{"compound": "Ti3Co2Ag3", "space_group": "P-62m", "method": "r²SCAN+rVV10", "formation energy per atom [eV atom⁻¹]": -0.1}
{"compound": "TiTa3N4", "space_group": "P-6m2", "method": "DFT-HSE06", "computed band gap [eV]": 0.0}
{"compound": "Ba2AuAs", "space_group": "R-3m", "method": "GW (G0W0 from r²SCAN)", "computed direct gap Eg,dir [eV]": 1.097}
{"compound": "BaNb2O6 (barium metaniobate)", "space_group": "C2/m", "system": "uniaxially strained by -2.4% along [001]", "method": "SevenNet-l3i5 (machine-learned potential)", "ΔE vs. the undeformed cell [meV per atom]": 3.665, "applied uniaxial stress (σ > 0 for tension) [GPa]": -3.079}
{"compound": "Ga2AlP2Bi", "space_group": "Imm2", "method": "MACE-MPA-0 (machine-learned potential)", "remark": "without LO-TO splitting", "highest Γ-point phonon frequency [cm⁻¹]": 396}
{"compound": "Zr2VMn", "space_group": "R-3m", "system": "on the lattice of Zr2VW", "method": "DFT-r2SCAN", "remark": "doubtful", "ω_max(Γ) of the simulation cell [cm⁻¹]": 201.7}
{"compound": "RuCuAl", "space_group": "Cmcm", "method": "DFT-PBEsol", "frequency of the lowest Γ-point optical mode (negative values denote imaginary frequencies) [cm⁻¹]": -58.80}
{"compound": "β-YDS", "space_group": "C2/m", "method": "SevenNet-0 (machine-learned potential)", "V/N [A^3/atom]": 13, "observed": "volume = 12.92 Å³/atom (280 K, diffraction)"}
{"compound": "Cs4PdPtH4", "space_group": "Cmmm", "method": "DFT-PBEsol", "harmonic average of the effective mass of holes over crystal directions [m0]": 0.785, "ω_max(Γ) of the simulation cell [cm⁻¹]": 1972, "mixing enthalpy with respect to I4/mmm Cs2PdH2 and I4/mmm Cs2PtH2 [meV per atom]": -0.389, "polycrystalline shear modulus in the Voigt-Reuss-Hill approximation [GPa]": 4.62, "modulus of elasticity (Hill average) [GPa]": 12.57, "Poisson's ratio from the Hill-averaged bulk and shear moduli": 0.360}
{"compound": "KSc2FeO6", "space_group": "R-3", "method": "DFT-PBEsol", "net spin moment [μB/atom]": 0.3}
{"compound": "Rb2Li2Cd2Se3S", "space_group": "C2", "method": "DFT-PBEsol", "V/N [A^3/atom]": 25}
{"compound": "WMo2", "space_group": "P-1", "system": "ε_biax = +3% in the (010) plane", "method": "PET-MAD-S 1.6 (machine-learned potential)", "frequency of the lowest Γ-point optical mode (negative values denote imaginary frequencies) [cm⁻¹]": 99.62}